Calculated properties

We ran r2SCAN meta-GGA on Pt3Ni3Ti4 (Amm2, orthorhombic) (m/n superlattice, m = 1, n = 1) and found that its volume is 14 Å^3/atom.
We ran DFT (PBEsol) on NaCaCl3 (R3c) and found that its average electron effective mass is 0.41 m_0.
We ran r2SCAN meta-GGA on NaAgCd2In2S6 (Pm) (1 + 1 superlattice) and found that its volume is 26 Å^3/atom.
We ran rev-vdW-DF2 on TiHfBr3Cl3 (P-31m, trigonal) (m/n superlattice, m = 2, n = 2) (remark: doubtful: differences from other cells or methods may come from unequal k-meshes, smearings or other settings) and found that its magnetic moment per atom is 0.0 μB/atom.
When Mg2STe (I-42d, tetragonal) is calculated with PET-MAD-S 1.6 (machine-learned potential), the volume is 28 Å^3/atom.
When InKO2 (P63/mmc, hexagonal) is calculated with DD-RSH-CAM, the absorption edge at α = 10 μm⁻¹ is 5.814 eV, the power reflection coefficient at 589 nm is 7.853 %, the optical constant n at 589 nm is 1.779, the optical constant k at λ = 589 nm is 0.000, the optical constant n at 193 nm is 2.129 and the optical constant k at λ = 193 nm is 0.310.
We ran MACE-MPA-0 (machine-learned potential) on Pd2B (I4/mcm, tetragonal) and found that its volume is 12 Å^3/atom. In experiments on Pd2B (Pnnm), the volume is 12.47 Å³/atom (diffraction).
We ran DFT-LDA on Pt2Co (I4/mmm) and found that its magnetic moment per atom is 0.8 μB/atom.
When Co2PtIr3 (P3m1, trigonal) is calculated with HSE06 hybrid DFT, the calculated band gap Eg is 0.0 eV.
When RuFe3 (P63/mmc, hexagonal) is calculated with SevenNet-0 (machine-learned potential), the volume is 12 Å^3/atom.
When Pt2RhRuFe2 (P4mm, tetragonal) (m/n superlattice, m = 1, n = 1) is calculated with PBEsol+SOC (remark: not the ground state), the magnetic moment per atom is 0.8 μB/atom.
When Zr2HfN (Cmc21, orthorhombic) is calculated with r2SCAN meta-GGA, the volume is 18 Å^3/atom.
When TiCrMo2C2N2 (P3m1) (1 + 1 superlattice) is calculated with DFT (PBEsol), the volume is 9 Å^3/atom.
When ZnSc3N (Pm-3m, cubic) is calculated with r2SCAN meta-GGA, the calculated band gap Eg is 0.0 eV.
When TaNaO3 (R3c, rhombohedral) is calculated with SevenNet-l3i5 (machine-learned potential), the enthalpy of formation is -2.7 eV per atom. Experiment gives TaNaO3 (orthorhombic perovskite, Pnma) a formation enthalpy of -1378 kJ/mol (powder, 298 K, oxide melt solution calorimetry with thermochemical cycle).
When wurtzite MgS (P63mc, hexagonal) is calculated with WC, the volume is 23 Å^3/atom. Measurements on MgS (Fm-3m) find a volume of 17.61 Å³/atom (diffraction).
We ran HSE12s on UAsS (P4/nmm, tetragonal) and found that its calculated band gap Eg is 0.0 eV. As measured, it has a band gap of 0 eV (a metal, no gap).
When Ag4Pd (Immm, orthorhombic) is calculated with optB86b-vdW, the DOS within ~0.4 eV of EF is 0.314 states/eV per atom.
When Mg2PbSnSe2Te2 (P3m1, trigonal) (m/n superlattice, m = 2, n = 2) is calculated with DFT (PBEsol), the calculated band gap Eg is 0.8 eV.
We ran LAK on CrCoGe (P63/mmc) and found that its DOS within ~0.4 eV of EF is 0.515 states/eV per atom, its spin polarisation near the Fermi level is 22.66 % and its highest spin moment of any atom is 2.728 μB.
When MoCrB3 (Amm2, orthorhombic) (m/n superlattice, m = 1, n = 1) is calculated with PBEsol+DMFT, the largest paramagnetic-state d-shell local moment at long times is 0.853 μB, the largest instantaneous d-shell moment m_inst is 2.089 μB and the quasiparticle mass renormalization is 1.618.
We ran PET-OMAD-S (machine-learned potential) on ZnAsP (I212121, orthorhombic) and found that its volume is 19 Å^3/atom.
When RbZnAs (P63/mmc) is calculated with DFT (PBEsol), the enthalpy of formation is -0.4 eV per atom.
When AgYTe2 (P-3m1, trigonal) is calculated with PET-OMat-S (machine-learned potential), the C44 is 11.92 GPa, the largest normal-mode wavenumber at the simulation cell's Brillouin-zone center is 171.8 1/cm, the νH is 0.353, the longitudinal sound velocity vl (polycrystalline) is 3.203 km/s, the polycrystalline transverse sound velocity is 1.526 km/s and the elastic-constant Debye temperature TD is 166.3 K.
When TiCo2Cu (P4/mmm) is calculated with r2SCAN meta-GGA (remark: doubtful), the magnetic moment per atom is 0.2 μB/atom.
When CdAuSc2 (P4/mmm, tetragonal) is calculated with AM05, the DOS within ~0.4 eV of EF is 0.929 states/eV per atom.
We ran DFT-LDA on Sn8AuCuNi2 (P4/mmm, tetragonal) (m/n superlattice, m = 1, n = 1) and found that its calculated band gap Eg is 0.0 eV.
We ran HSE06 hybrid DFT on Ir7CoFe4 (Cmmm, orthorhombic) (remark: not the ground state) and found that its calculated band gap Eg is 0.0 eV.
We ran vdW-DF on LiCu2Pd2In (Imm2) (1 + 1 superlattice) and found that its DOS within ~0.4 eV of EF is 0.289 states/eV per atom.
We ran r2SCAN meta-GGA on NiMnPdCo (R3m, rhombohedral) (m/n superlattice, m = 1, n = 1) (remark: doubtful) and found that its enthalpy of formation is 0.0 eV per atom.
We ran GW (G0W0 from PBEsol) on SnS (P21/m, monoclinic) and found that its calculated band gap Eg is 0.6 eV. Experimentally, SnS (Pnma) has a band gap of 1.08 eV (300 K, optical absorption).
We ran BEEF-vdW on CoRhWMo (Pmmm, orthorhombic) (m/n superlattice, m = 1, n = 1) and found that its calculated band gap Eg is 0.0 eV.